zinc blende GaN by DFT-r2SCAN → theoretical smallest direct gap 2.126 eV; vs experimental value: band gap 3.3 eV (cubic)
AlCdZr4C2 (space group P-6m2), (0001) biaxial strain, ε = +1.5% by DFT (LDA) → density of states within about 0.2 eV of the Fermi energy 0.617 states/eV per atom
rock salt NbC (space group Fm-3m), (001) biaxial strain, ε = -0.8% by MEAM (force field) → atomic volume 11.7 Å^3/atom; vs experimental value: unstrained NbC (Fm-3m): volume 11.16 Å³/atom (diffraction)
TiW2HfO8 (space group Pm), uniaxial strain ∥ [010]: -3%, transverse dimensions constant by DFT-PBEsol → density of states within about 0.4 eV of the Fermi energy 0.328 states/eV per atom, strain energy Es 14.30 meV/atom, longitudinal stress in uniaxial tension (+) or compression (−) -13.35 GPa
TiZrO4 (space group I-4m2) by DFT-HSE06 → theoretical bandgap 3.67 eV; vs experimental value: TiZrO4 (alloy, Pbcn): band gap 3.65 eV (diffuse reflectance at room temperature)
Tl2Gd2SrP4 (space group Pnnm) by PBE+U → unit-cell edge length a 5.635 Å, unit-cell parameter b 21.25 Å, c-axis length 4.178 Å
1T-TaS2 (space group P-3m1) by DFT (LDA) → density of states within about 0.2 eV of the Fermi energy 0.448 states/eV per atom, mean Fermi speed 5.807 10⁵ m/s
TiZrSi2O8 (space group Pm) by DFT-PBEsol (remark: doubtful) → hole eff. mass (directional harmonic avg.) 2.061 m₀
rutile NiF2 (space group P42/mnm), -1.2% biaxial strain in the (001) plane by LAK → total magnetic moment per atom 0.00 μ_B/atom
Pb3Ge5 (space group C222) by DFT-r2SCAN → E_f 0.30 eV atom⁻¹
MoIrCuAl6 (space group I4mm) by DFT (LDA) → density 5.752 g cm⁻³, mean nearest-neighbour distance 2.495 Å, unit-cell edge length a 3.985 Å, c-axis length 18.67 Å, average of the 8 shortest interatomic distances from the Ir site 2.494 Å
Zr5PbBa4O15 (space group P4/mmm) by DFT-r2SCAN → theoretical smallest direct gap 3.853 eV